DFT results

* cubic Laves phase LuAl2 (space group Fd-3m): r2SCAN density of states within about 0.2 eV of the Fermi level 0.530 states/eV per atom, shear modulus (Hill average) 71.69 GPa, Young's modulus (Hill average) 170.7 GPa, elastic constant C11 202.6 GPa, elastic constant C12 36.42 GPa, elastic constant C44 64.95 GPa
* CuCo₇ (space group P4/mmm): PET-OMat-S (machine-learned potential) elastic constant C44 131.2 GPa
* Li₂BiNbO₆ (space group P4/m), at 8 GPa: PBEsol density of states within about 0.2 eV of the Fermi level 0.020 states/eV per atom
* PbTiO₂S (space group Pmm2): MACE-MPA-0 (machine-learned potential) (remark: doubtful: it includes the strain energy of another functional's geometry) formation energy -1.86 eV per atom
* Ti₃Se₅S, ultrathin sheet, +1% biaxial strain in its plane: PBE mean distance to the nearest neighbour 2.507 Å, height between the outermost atoms 3.092 Å, shortest distance from Ti to its first shell of neighbours 2.425 Å, longest distance from Ti to its first shell of neighbours 2.588 Å
* Sc4Y3N7 (space group C2/m), on the lattice of Sc4In3N7: r2SCAN theoretical band gap 0.26 eV
* ThPt₂Ge₂ (space group P4/nmm), +1% biaxial strain in the (001) plane: r2SCAN+D3(BJ) (remark: doubtful) energy relative to the unstrained cell 2.051 meV/atom
* V₃In₂N (space group P4₁32): PET-OMat-S (machine-learned potential) shear modulus (Hill average) 65.61 GPa, Young's modulus (Hill average) 172.5 GPa, elastic constant C11 232.8 GPa, elastic constant C12 116.3 GPa, elastic constant C44 71.04 GPa, Poisson's ratio (Hill average) 0.315
* TaWAs₂ (space group Pmm2), -1.2% biaxial strain in the (100) plane: r2SCAN longest distance from W to its first shell of neighbours 2.559 Å, strain normal to the (100) plane 1.058 %
* carbon dioxide (space group R32): PBEsol+D3(BJ) volume 9.1 Å³ per atom; vs lab value: CO2 (Pa-3): volume 14.82 Å³/atom (150 K, diffraction)
* Hf₂V (space group P3̄m1), +2% biaxial strain in the (0001) plane: SevenNet-0 (machine-learned potential) (remark: doubtful: it relaxed to a cell whose proportions differ from the given one's by over 8%) energy relative to the unstrained cell 7.683 meV/atom, mean in-plane stress, positive in tension 2.946 GPa
* lithium calcium germanate (space group I4̄2m), -1% biaxial strain in the (001) plane: SevenNet-l3i5 (machine-learned potential) volume 11.3 Å³ per atom; vs lab value: unstrained Li2CaGeO4 (I-42m): volume 10.89 Å³/atom (diffraction)